r²SCAN predicts that a neutral native Cd interstitial (Cd_i) in orthorhombic CdZn2O3 (space group Cmc2_1, no. 36) (24 atoms/cell) has a largest shift of a host atom of 1.967 Å.
In the lab, NiAl (CsCl type, Pm-3m) shows a formation enthalpy of -28.3 kcal/mol (298 K). r2SCAN+rVV10 predicts that NiAl (space group C2/m) (remark: doubtful: it includes the strain energy of another functional's geometry) has an energy of formation of -0.44 eV per atom.
GGA-PBE predicts that the (100) surface of Hf2Mo2CN (space group Cmmm) (10.4 Å film) (remark: doubtful: it includes the strain energy of another functional's geometry) has a surface energy of 2.12 J/m².
Experimentally, ZnTe (cubic, F-43m) has an electron affinity of 3.5 eV. GGA-PBEsol gives the (10-10) surface plane of hexagonal ZnTe (zinc telluride) (space group P6_422, no. 181) (film 9.9 angstroms in thickness) an electron affinity of 3.93 eV.
PBE+D3(BJ) predicts that monoclinic MgCdCl2Br2 (space group Cm, no. 8) has an energy of formation of -1.50 eV per atom.
r²SCAN gives a (0001)-oriented rhombohedral Nb2WMo2 surface (space group R-3m, no. 166) (film 4.6 angstroms in thickness) (remark: doubtful: it includes the strain energy of another functional's geometry) a surface energy of 3.28 J/m².
r²SCAN predicts that tetragonal CuSnO2 (space group P4mm, no. 99) (remark: doubtful) has a density of states within about 0.2 eV of the Fermi level of 0.267 states/eV per atom.
GGA-PBEsol gives a (10-10)-oriented Fe2P-type palladium silicide surface (film 16.7 angstroms in thickness) (remark: doubtful: it includes the strain energy of another functional's geometry) a surface energy of 1.82 J/m².
GGA-PBEsol predicts that a neutral Sb antisite on the Ga site (Sb_Ga) (site 2 of 2) in monoclinic Al2InGa3Sb6 (space group Cm, no. 8) (36 atoms/cell) has a computed gap between filled and empty levels of 0.000 eV.
GGA-PBE predicts that a (010)-oriented orthorhombic PtNiSi2 surface (space group Pmc2_1, no. 26) (film 17.6 angstroms in thickness) has a density of states within about 0.2 eV of the Fermi level of 0.446 states/eV per atom.
GGA-PBEsol predicts that the (100) surface of NbAs (space group I41md) (6.9 Å film) has a work function of 4.65 eV.
revPBE predicts that rhombohedral NaLiTaNbO6 (space group R3, no. 146) (remark: doubtful: it includes the strain energy of another functional's geometry) has an energy of mixing from NaLiNb2O6 and NaLiTa2O6 in the R3 structure of 1.194 meV/atom.
GGA-PBE predicts that Cu-site Li (Li_Cu) in orthorhombic lanthanum cuprate (1 of 4 replaced) has a substitution energy of -2.74 eV.
PET-MAD-S 1.6+D3(BJ) (machine-learned potential) gives rhombohedral BiSbSeTe2 (space group R3m, no. 160) a lowest optical phonon at the zone centre (negative if imaginary) of 40.20 cm⁻¹.
rVV10 predicts that Ge-site Al (Al_Ge) (site 1 of 2) in trigonal Ge2SbAuTe5 (space group P3m1, no. 156) (1 of 8 replaced) has a density of states within about 0.4 eV of the Fermi level of 0.502 states/eV per atom.
Experimentally, TiBr4 (Pa-3) has a volume of 35.67 Å³/atom (diffraction). LDA predicts that monoclinic TiBr4 (titanium tetrabromide) (space group C2/c, no. 15) has a volume of 26.9 Å³ per atom.